DFT results

- Ti (P6/mmm), +2.4% uniaxial strain parallel to [11̄00]: SG4 cell volume per atom 16.7 Å^3/atom; vs experiment: unstrained Ti (P63/mmc): volume 17.66 Å³/atom (diffraction)
- LaBiO₂Br₂ (P4mm): r2SCAN meta-GGA cell volume per atom 21.7 Å^3/atom
- Ge₂Si₃C₂ (R3m), at a pressure of 6 GPa: r2SCAN meta-GGA cell volume per atom 14.3 Å^3/atom
- Al₄PAs₂Sb (R3m), +1% uniaxial strain parallel to [0001]: PET-MAD-S 1.6 (machine-learned potential) cell volume per atom 24.0 Å^3/atom
- CrNb₂CN₂ (Immm), under biaxial strain of -1.5% in the (010) plane: r2SCAN meta-GGA cell volume per atom 10.2 Å^3/atom
- HgPbS₂ (P4̄m2), at a pressure of 0.5 GPa: rVV10 cell volume per atom 31.4 Å^3/atom
- alpha-N (Pa-3), at 3 GPa: vdW-DF-cx cell volume per atom 15.7 Å^3/atom
- Li₂O (P4₂/mnm), under biaxial strain of -1.2% in the (110) plane: rigid-ion Morse (force field) cell volume per atom 9.8 Å^3/atom; vs experiment: unstrained Li2O (Fm-3m): volume 8.22 Å³/atom (diffraction)
- HfSn₃S₈ (P3̄m1): r²SCAN+D3(BJ) cell volume per atom 23.0 Å^3/atom
- Cs₂PtCl₆ (Fm3̄m): mBEEF cell volume per atom 32.3 Å^3/atom; vs experiment: volume 29.35 Å³/atom (diffraction)
- Al₄AsS₃ (I4/mmm), +1.2% uniaxial strain parallel to [001]: HSEsol cell volume per atom 17.0 Å^3/atom
- ordered Ba₀.₂₅Sr₀.₇₅O (Pm3̄m), under biaxial strain of +2% in the (001) plane: LDA+SOC cell volume per atom 17.8 Å^3/atom
- Sn₃TeSe₅ (R3), under biaxial strain of +0.75% in the (0001) plane: rVV10 cell volume per atom 28.2 Å^3/atom
- ZrAuZn4 (P6/mmm): r2SCAN meta-GGA cell volume per atom 16.0 Å^3/atom
- CdAs2 (I4122): r2SCAN meta-GGA cell volume per atom 25.5 Å^3/atom
- chalcopyrite CdSnSb₂, under biaxial strain of -1.2% in the (100) plane: r²SCAN+rVV10 cell volume per atom 34.0 Å^3/atom
- Mn₃Pb (Pm3̄m): GGA-PBEsol (remark: not the ground state) cell volume per atom 14.4 Å^3/atom
- PtNiS₄ (P2/m): vdW-DF-C09 (remark: doubtful: it relaxed to a cell whose proportions differ from the given one's by over 8%) cell volume per atom 15.9 Å^3/atom
- ordered CdSe₀.₅Te₀.₅ (R3m): r2SCAN meta-GGA cell volume per atom 32.0 Å^3/atom
- RbCaSbI₆ (P312), under biaxial strain of +0.75% in the (0001) plane: GGA-PBEsol cell volume per atom 46.7 Å^3/atom
- CsKRb₂Mg₄P₄ (I4mm): GGA-PBEsol cell volume per atom 26.4 Å^3/atom
- Na₂YScSe₄ (P2/m): GGA-PBEsol cell volume per atom 23.7 Å^3/atom
- BaSr₂Ga (P4/mmm): r2SCAN meta-GGA cell volume per atom 43.7 Å^3/atom
- Au4In7Pd (P-43m): HSE06 hybrid DFT cell volume per atom 23.0 Å^3/atom